Simulation summary

Zr2CAs (space group P63/mmc, no. 194); LDA; volume: 15.8 Å3/atom
CaZrPt2Al (space group I-4m2, no. 119); PET-OMAD-S (machine-learned potential) (remark: without LO-TO splitting); highest Γ-point phonon frequency: 302 cm-1
Au2HgSiTe4 (space group I-42m); GGA-PBEsol (remark: without LO-TO splitting); highest Γ-point phonon frequency: 323 cm-1
Zr2Te (space group P63/mmc, no. 194), on the lattice of Zr2Se; GGA-PBEsol; lowest optical phonon frequency at Γ (imaginary shown as negative): 73.98 cm-1
SrNbNO2 (space group P4mm, no. 99), +1.5% shear strain between [100] and [001]; HSE06; calculated lowest direct band-gap energy E_dir: 3.349 eV; vs experiment: unstrained SrNbNO2 (perovskite, I4/mcm): band gap 1.8 eV (powder, UV-vis diffuse reflectance spectroscopy)
Hf2TaNbSiGe (space group C2/c, no. 15); r²SCAN; volume: 18.0 Å3/atom
GaAl5N5Sb (space group P3m1, no. 156); GGA-PBEsol; volume: 12.8 Å3/atom
Sc2PbSnO6 (space group R3), +2% biaxial strain in the (0001) plane; SG4; volume: 13.2 Å3/atom
CaLu2O4 (space group Cmcm, no. 63); GGA-PBEsol; static dielectric constant: 22.4
Zr2Te3SeCl4 (space group Cm, no. 8), +4.5% shear strain between [100] and [010]; LDA; calculated band gap: 0.92 eV
Na2CdSiSeTe3 (space group Cm); HSE06; effective mass of electrons: 0.19 m_0
TiPt2S3Se3 (space group P3m1, no. 156); r²SCAN+D3(BJ) (remark: without LO-TO splitting); highest Γ-point phonon frequency: 339 cm-1
Ba3Al2WO9 (space group P-3m1); GGA-PBEsol; orientationally averaged refractive index in the long-wavelength limit: 2.193; ne − no: 0.000
BaAg2Br8 (space group I422, no. 97), -1% uniaxial strain along [110]; PET-MAD-S 1.6 (machine-learned potential) (remark: doubtful: it relaxed to a cell whose proportions differ from the given one's by over 8%); lowest optical phonon frequency at Γ (imaginary shown as negative): 20.67 cm-1
Cu2GeTe3 (space group P31m); GGA-PBEsol; formation energy per atom: 0.00 eV atom⁻¹; vs experiment: Cu2GeTe3 (phase not stated): formation enthalpy -92 kJ/mol (298 K, EMF)
MgRuGa (space group I4mm, no. 107); SevenNet-0 (machine-learned potential); lowest optical phonon frequency at Γ (imaginary shown as negative): 157.5 cm-1